{"formula": "hexagonal CrGe3La", "sg": "P6_3/mmc, No. 194", "case": "+1.5% (10-10) biaxial strain", "observed": "unstrained CrGe3La (hexagonal perovskite, P63/mmc): ordered moment 1.4 μB (for Cr, 5 K, neutron powder diffraction)", "xc": "PBEsol", "electronic DOS in a window of about ±0.2 eV centered on the Fermi energy [states/eV per atom]": 0.376, "spin polarisation in the vicinity of the Fermi level [%]": -53.43, "largest atomic spin magnetic moment [μ_B]": 1.389, "ΔE vs. the undeformed cell [meV per atom]": 5.277, "half-trace of the in-plane stress tensor (compression negative) [GPa]": 3.108}
{"formula": "KAlSn2O6", "sg": "P4/mmm", "xc": "PBEsol", "remark": "doubtful", "electronic DOS in a window of about ±0.2 eV centered on the Fermi energy [states/eV per atom]": 0.046}
{"formula": "monoclinic CNZr2", "sg": "C2/m, No. 12", "case": "(001) in-plane biaxial strain of +3.6%, no out-of-plane cell relaxation", "xc": "AM05", "electronic DOS in a window of about ±0.2 eV centered on the Fermi energy [states/eV per atom]": 0.274, "ΔE vs. the undeformed cell [meV per atom]": 56.40, "half-trace of the in-plane stress tensor (compression negative) [GPa]": 18.57}
{"formula": "Ge (germanium)", "observed": "shear modulus 53.82 GPa (cubic, 298 K), Young's modulus 133 GPa (single crystal, 298 K, whisker, along its axis), C11 128.53 GPa (single crystal, 293 K, high purity), C12 48.23 GPa (single crystal, 298 K), C44 67.7 GPa (diamond, single crystal, 300 K)", "xc": "LDA", "electronic DOS in a window of about ±0.2 eV centered on the Fermi energy [states/eV per atom]": 0.016, "Voigt–Reuss–Hill shear modulus [GPa]": 50.48, "E_Hill [GPa]": 122.6, "c11 [GPa]": 121.1, "c12 [GPa]": 46.89, "c44 [GPa]": 62.06}
{"formula": "BiP6", "sg": "C2/m", "case": "+1.5% uniaxial strain along [001], other dimensions held", "xc": "LDA", "electronic DOS in a window of about ±0.2 eV centered on the Fermi energy [states/eV per atom]": 0.404}
{"formula": "MoB-type tungsten monoboride", "case": "-1% (001) biaxial strain", "xc": "LDA", "electronic DOS in a window of about ±0.2 eV centered on the Fermi energy [states/eV per atom]": 0.299, "ΔE vs. the undeformed cell [meV per atom]": 4.183, "half-trace of the in-plane stress tensor (compression negative) [GPa]": -6.662}
{"formula": "hexagonal Ge2Pt6Si", "sg": "P-62m, No. 189", "case": "-1% strain applied along the [1-100] axis", "xc": "LDA", "electronic DOS in a window of about ±0.2 eV centered on the Fermi energy [states/eV per atom]": 0.208, "ΔE vs. the undeformed cell [meV per atom]": 0.446, "uniaxial stress (+ tensile, − compressive) [GPa]": -0.957}
{"formula": "RuPb2SbO6", "sg": "P4/mmm", "case": "at 4 GPa", "xc": "r2SCAN", "electronic DOS in a window of about ±0.2 eV centered on the Fermi energy [states/eV per atom]": 0.227}
{"formula": "hexagonal MoReS4", "sg": "P-6m2, No. 187", "case": "with the lattice vectors of MoReSe4", "xc": "rVV10", "electronic DOS in a window of about ±0.2 eV centered on the Fermi energy [states/eV per atom]": 0.417}
{"formula": "Fe4P", "sg": "Pm-3m", "xc": "PW91", "electronic DOS in a window of about ±0.2 eV centered on the Fermi energy [states/eV per atom]": 1.227, "spin polarisation in the vicinity of the Fermi level [%]": -33.33, "largest atomic spin magnetic moment [μ_B]": 3.147}
{"formula": "rhombohedral CdIn2Li4Pd", "sg": "R3m, No. 160", "xc": "PBE", "electronic DOS in a window of about ±0.2 eV centered on the Fermi energy [states/eV per atom]": 0.339}
{"formula": "monoclinic C3Ge5Si2", "sg": "Cm, No. 8", "case": "under 12 GPa", "xc": "r2SCAN", "electronic DOS in a window of about ±0.2 eV centered on the Fermi energy [states/eV per atom]": 0.210}
{"formula": "W6PtAl", "sg": "Pm-3", "case": "+1.5% biaxial strain in the (001) plane", "xc": "LDA+SOC", "electronic DOS in a window of about ±0.2 eV centered on the Fermi energy [states/eV per atom]": 0.545}
{"formula": "orthorhombic Cu6GeSn", "sg": "Pmm2, No. 25", "xc": "PBEsol", "electronic DOS in a window of about ±0.2 eV centered on the Fermi energy [states/eV per atom]": 0.274}
{"formula": "L12 MnNi3", "sg": "Pm-3m, No. 221", "observed": "ordered moment 3.15 μB (for Mn, atomically ordered alloy, approximate value)", "xc": "vdW-DF-cx", "electronic DOS in a window of about ±0.2 eV centered on the Fermi energy [states/eV per atom]": 1.146, "mean Fermi velocity ⟨vF⟩ [10⁵ m/s]": 2.194, "spin polarisation in the vicinity of the Fermi level [%]": 7.78, "largest atomic spin magnetic moment [μ_B]": 3.043}
{"formula": "hexagonal N2NbTi", "sg": "P-6m2, No. 187", "xc": "LDA", "electronic DOS in a window of about ±0.2 eV centered on the Fermi energy [states/eV per atom]": 0.456, "mean Fermi velocity ⟨vF⟩ [10⁵ m/s]": 3.737}